CHGNet 0.3.0 (machine-learned potential) run on Ba3Au2 [R-3], +1% biaxial strain in the (0001) plane finished: strain energy = 0.624 meV per atom, average of the two in-plane principal stresses (tension taken as positive) = 0.266 GPa
r²SCAN run on monoclinic MnSbPO5 [C2/m, No. 12] finished: magnetic moment per atom = 0.00 Bohr magnetons per atom
GGA-PBEsol run on tetragonal CaBGeC [P4/nmm, No. 129] finished: density = 3.795 g/cc, average nearest-neighbor distance = 1.942 angstrom, cell length a = 3.748 angstrom, lattice parameter c = 8.441 angstrom, mean first-shell distance ⟨R⟩ for the C site = 1.434 angstrom
PW91 run on tetragonal Mn6ZnGeC2 [P4/mmm, No. 123], +6.75% shear strain between [100] and [001] finished: magnetic moment per atom = 0.92 Bohr magnetons per atom
MACE-MPA-0 (machine-learned potential) run on hexagonal manganese gold phosphide (MnAuP) [P-62m, No. 189] finished: lowest zone-centre optic mode frequency (negative when imaginary) = -55.80 cm-1
LDA run on trigonal Mn2PBr [P3m1, No. 156] finished: total DOS at the Fermi energy = 0.575 states/eV per atom, ⟨vF⟩ = 1.880 10⁵ m/s, spin polarization around the Fermi energy = -40.53 %, maximum spin magnetic moment on a single atom = 3.521 μB
LDA run on Ta5NbV2C8 [P2/m] finished: N(E) within ~0.4 eV of EF = 0.390 states/eV per atom
GGA-PBEsol run on KTaO3 [Pm-3m], +3% uniaxial strain along [110] finished: volume = 12.9 Å³/atom [experiment: unstrained KTaO3 (Pm-3m): volume 12.69 Å³/atom (298 K, diffraction)]
PET-OMAD-S (machine-learned potential) run on cubic Ba2AsSbS6 [Fm-3m, No. 225] finished: formation energy from the elements = -0.90 eV per atom
GGA-PBEsol run on SnSi3CGe3 [Cm], +1.5% biaxial strain in the (010) plane, other dimensions held finished: N(E) within ~0.2 eV of EF = 0.187 states/eV per atom, strain energy = 5.106 meV per atom, average of the two in-plane principal stresses (tension taken as positive) = 2.810 GPa
HSEsol run on wurtzite boron nitride, +2% biaxial strain in the (0001) plane finished: theoretical smallest direct gap = 9.481 eV [experiment: BN (hexagonal (layered), P63/mmc): smallest direct gap 6.42 eV (film, 300 K, photocurrent excitation spectroscopy)]
GGA-PBEsol run on rhombohedral Cs2ZnSeSO6 [R-3m, No. 166] finished: electron effective mass m* = 0.55 m0
GGA-PBE run on tetragonal strontium ruthenium niobium oxide (Sr2RuNbO6) [I4/m, No. 87], +0.8% biaxial strain in the (001) plane finished: magnetic moment per atom = 0.10 Bohr magnetons per atom
MACE-MPA-0 (machine-learned potential) run on CaCdPb [P-62m], +1% uniaxial strain along [1-100] finished: strain energy = 0.292 meV per atom, uniaxial stress σ (positive in tension) = 0.330 GPa
GGA-PBE run on NbWB4 [P-6m2] finished: N(E) within ~0.4 eV of EF = 0.240 states/eV per atom
GGA-PBEsol run on tetragonal lead tin zirconium oxide (Pb2SnZrO6) [P4/mmm, No. 123], at 9 GPa finished: cell length a = 4.057 angstrom, lattice parameter c = 8.038 angstrom, density = 9.042 g/cc, average nearest-neighbor distance = 2.177 angstrom, avg. NN distance at the Zr site (6 neighbors) = 2.030 angstrom
PET-OMAD-S (machine-learned potential) run on MgCd2ZnS4 [P3m1], +0.5% biaxial strain in the (0001) plane finished: volume = 22.9 Å³/atom
PBE+U run on monoclinic sodium aluminum vanadium oxide (NaAlV3O8) [Cm, No. 8] finished: magnetic moment per atom = 0.23 Bohr magnetons per atom
PBE+D3 run on orthorhombic potassium aurate [Cmcm, No. 63], -2% uniaxial strain along [001] (remark: doubtful) finished: hole effective mass (harmonic mean over directions) = 2.823 m0
GGA-PBE run on hexagonal intermetallic LuAl5 [P6/mmm, No. 191] finished: volume = 18.8 Å³/atom
PET-OMat-S (machine-learned potential) run on monoclinic LuSbAs [C2, No. 5] (remark: without LO-TO splitting) finished: highest Γ-point phonon frequency = 210 cm-1
GGA-PBEsol run on Zr4CoIr3Sb4 [P-43m] finished: electron effective mass m* = 2.02 m0
GGA-PBE run on orthorhombic silver indium gallium telluride (Ag2InGaTe4) [Ama2, No. 40], -1% biaxial strain in the (001) plane finished: cell length a = 9.054 angstrom, lattice parameter b = 9.026 angstrom, lattice parameter c = 13.09 angstrom, density = 5.656 g/cc, average nearest-neighbor distance = 2.723 angstrom, shortest bond length from Te to its first coordination sphere = 2.686 angstrom
GGA-PBEsol run on monoclinic titanium zirconium oxide (TiZrO4) [Pc, No. 7] (remark: doubtful) finished: hole effective mass (harmonic mean over directions) = 2.741 m0